Simulation summary

AgGa2PSe2 (I-4m2) / HSEsol / calculated smallest direct gap 1.183 eV
CaRhAs (P42/mmc, No. 131) / r2SCAN / volume 25.1 Å³/atom
Ni5Sn (R32), spins alternating (10-10) planes / HSE06 / density of states within about 0.4 eV of the Fermi level 0.359 states/eV per atom / largest spin moment on one atom 0.967 μB / energy relative to the ferromagnetic start 44.56 meV per Ni atom
PbHg3S4 (P-43m, No. 215) / BLYP / calculated band gap 0.60 eV
PbRuO3 (P21/m), at 8 GPa / mBJ / hole mass (harmonic mean over directions) 0.529 m_e
Ta3NbC5 (Cm, No. 8) / MACE-MPA-0 (machine-learned potential) / volume 12.3 Å³/atom
RuCoNi2Si8 (R-3m, No. 166), at 6 GPa / PBEsol / volume 12.8 Å³/atom
Ti2Mo5Co (Pmmm, No. 47), +2% uniaxial strain along [100] / PET-OMat-S (machine-learned potential) / energy relative to the unstrained cell 4.262 meV/atom / uniaxial stress, positive in tension 4.428 GPa
Ca2NiN2 (C2/m), -0.5% uniaxial strain along [010] / PBEsol / density of states within about 0.2 eV of the Fermi level 0.406 states/eV per atom / energy relative to the unstrained cell 0.215 meV/atom / uniaxial stress, positive in tension -0.899 GPa
TiSi2-type titanium digermanide, +1% biaxial strain in the (010) plane / HSE06 / volume 15.9 Å³/atom; vs lab value: unstrained TiGe2 (Fddd): volume 15.97 Å³/atom (diffraction)
Mo3Pt5 (P4/mmm, No. 123) / SevenNet-0 (machine-learned potential) / formation energy -0.39 eV/atom
V5W2 (I4/mmm, No. 139) / PBEsol / density of states within about 0.2 eV of the Fermi level 1.213 states/eV per atom
Fe2IrRh3Pt3 (Cm), +0.5% biaxial strain in the (010) plane / SevenNet-l3i5 (machine-learned potential) (remark: not the ground state) / volume 14.3 Å³/atom
Ta2Ir5RuGe4 (I4/mmm, No. 139) / HISS / density of states within about 0.4 eV of the Fermi level 0.242 states/eV per atom
CaCd (Pnma, No. 62) / AM05 / calculated band gap 0.00 eV
Pd2PtC2 (C2) / mBEEF / density of states within about 0.2 eV of the Fermi level 0.431 states/eV per atom
Pt3NiS8 (R-3m), +2.4% biaxial strain in the (10-10) plane, other dimensions held / HSE06+D3 / calculated smallest direct gap 1.163 eV / energy relative to the unstrained cell 7.348 meV/atom / mean in-plane stress, positive in tension 2.556 GPa
TaNbPt (Fmmm) / HSE06 / volume 17.5 Å³/atom
Al2Si4S11 (P-1, No. 2) / HSE06+D3 / density 2.091 g/cm³ / mean distance to the nearest neighbour 2.120 Å / lattice constant a 6.273 Å / lattice constant b 6.274 Å / lattice constant c 12.16 Å / mean distance from the S site to its first shell of neighbours 2.208 Å
Ca6AlFeO2 (Fm-3m, No. 225) / LAK (remark: doubtful) / net magnetic moment 0.37 μB/atom
HgGaBr4 (P-1, No. 2), +4.5% biaxial strain in the (001) plane, other dimensions held / PET-OMAD-S+D3(BJ) (machine-learned potential) / energy relative to the unstrained cell 9.174 meV/atom / mean in-plane stress, positive in tension 0.928 GPa
Sn6CuTeSe (P-6) / PBEsol / volume 25.1 Å³/atom
NiAg4 (Immm, No. 71) / HSE06 / calculated band gap 0.00 eV
CdGa4Sb4S (R3m, No. 160), +2.4% uniaxial strain along [11-20] / MACE-MPA-0 (machine-learned potential) / volume 29.5 Å³/atom